First-principles data

DD-r2SCANH gives trigonal Sn2S3Te (P-3m1, no. 164) (+0.5% (0001) biaxial strain) a calculated smallest direct gap of 1.421 eV.

M06-HF predicts that tetragonal AgBS2 (I-42d, no. 122) (-2% (001) biaxial strain) has a calculated smallest direct gap of 7.919 eV.

B1WC predicts that cubic AgCaAs (F-43m, no. 216) has a calculated smallest direct gap of 0.489 eV.

HSE12s+SOC predicts that cubic SnZr3O8 (P-43m, no. 215) has a calculated smallest direct gap of 6.223 eV.

vdW-DF-cx predicts that monoclinic SnCuLaS3 (P2_1/m, no. 11) (+1% (001) biaxial strain) has a calculated smallest direct gap of 1.543 eV.

DFT-HSE06 predicts that rhombohedral NbKO3 (-0.5% (10-10) biaxial strain) has a calculated smallest direct gap of 4.532 eV.

PBEsol+U predicts that LuAsO4 (I41/a) (on the lattice of LuVO4) has a calculated smallest direct gap of 3.666 eV.

DFT (LDA) predicts that monoclinic Co3KCs2Se6 (C2/m, no. 12) (+2.4% (100) biaxial strain) has a calculated smallest direct gap of 0.448 eV.

DD-RSH-CAM gives orthorhombic AlSe (Pnnm, no. 58) a calculated smallest direct gap of 2.672 eV.

DFT-PBEsol gives LaInO3 (P63/mmc) (at 8 GPa) a calculated smallest direct gap of 2.726 eV.

SCAN gives InAl5P4As2 (P3m1) a calculated smallest direct gap of 1.741 eV.

DFT-HSE06 predicts that Ca4MgSe5 (R-3m) has a calculated smallest direct gap of 3.764 eV.

DD-PBE0 predicts that orthorhombic TiHfSi2O8 (C222, no. 21) (under uniaxial strain of -2.25% in the [010] direction, other dimensions fixed) has a calculated smallest direct gap of 4.801 eV.

r2SCAN+SOC predicts that KRbLaYTe4 (P2/m) (-0.8% biaxial strain in the (001) plane) has a calculated smallest direct gap of 1.532 eV.

DFT (LDA) predicts that monoclinic Ag2B2SeTe3 (C2, no. 5) has a calculated smallest direct gap of 0.855 eV.

r2SCANh gives Au2POF5 (Imm2) (on the lattice of Ag2POF5) a calculated smallest direct gap of 2.148 eV.

MS-PBEl predicts that monoclinic NbInO4 (C2/m, no. 12) has a calculated smallest direct gap of 4.130 eV.

PBEsol0 predicts that GaAl3As2BiSb (Cm) has a calculated smallest direct gap of 1.378 eV.

LC-ωPBE gives AuIrSe2 (R-3m) a calculated smallest direct gap of 7.035 eV.

DFT-HSE06 predicts that monoclinic Cd4SeTe3 (Pm, no. 6) ((001) biaxial strain, ε∥ = -1.5%, ε⊥ = 0) has a calculated smallest direct gap of 1.357 eV, an energy relative to the unstrained cell of 4.617 meV/atom and a mean in-plane stress, positive in tension of -1.508 GPa.

r2SCAN0 predicts that Sr2HgO3 (R-3m) (on the lattice of Ba2HgO3) has a calculated smallest direct gap of 4.308 eV.

DFT-HSE06 gives monoclinic Al3GaN3P (Cm, no. 8) a calculated smallest direct gap of 0.684 eV, a shear modulus (Hill average) of 85.67 GPa, a Young's modulus (Hill average) of 216.8 GPa, a Poisson's ratio (Hill average) of 0.266, a Vickers hardness (empirical estimate) of 12.94 GPa and a longitudinal speed of sound in a polycrystal of 8.607 km/s.

DFT-HSE06 predicts that orthorhombic Cs2GeP2 (Ibam, no. 72) (-1.2% (100) biaxial strain) has a calculated smallest direct gap of 2.404 eV, an energy relative to the unstrained cell of 1.696 meV/atom and a mean in-plane stress, positive in tension of -0.665 GPa.

SCAN gives orthorhombic Zn2LiNaK2Se4 (C222, no. 21) (same cell size and shape as K2NaLiZn2Te4) a calculated smallest direct gap of 1.617 eV.

Experimentally, KTaO3 (Pm-3m) has a smallest direct gap of 4.15 eV (295 K, spectroscopic ellipsometry). DFT-PBEsol gives KTaO3 (Pm-3m) (started as P4mm) a calculated smallest direct gap of 2.746 eV.

When unstrained GaAs (zincblende, F-43m) is measured, the band gap is 1.42 eV (300 K, spectroscopic ellipsometry). DFT-HSE06 predicts that GaAs (under uniaxial strain of +4.5% in the [001] direction, other dimensions fixed) has a calculated smallest direct gap of 0.908 eV.

DFT-r2SCAN predicts that monoclinic AuAgI2 (C2/m, no. 12) has a calculated smallest direct gap of 2.938 eV.

DFT-HSE06 predicts that BeLiVO4 (I-4) has a calculated smallest direct gap of 5.361 eV.

DFT-HSE06 gives cubic AlAuYLi (F-43m, no. 216) a calculated smallest direct gap of 1.409 eV.

Measurements on unstrained CuGaS2 (chalcopyrite, I-42d) find a band gap of 2.5 eV (298 K). QSGW predicts that CuGaS2 (P-4m2) (on the lattice of CuGaSe2) has a calculated smallest direct gap of 1.722 eV.

As measured, AlN (F-43m) has a smallest direct gap of 5.93 eV (film, spectroscopic ellipsometry). DFT-r2SCAN predicts that tetragonal AlN (P4_2/mnm, no. 136) (uniaxial [110] strain of +1.5%) has a calculated smallest direct gap of 4.483 eV.

PBE0 gives orthorhombic AgYTe2 (Pmm2, no. 25) a calculated smallest direct gap of 1.901 eV.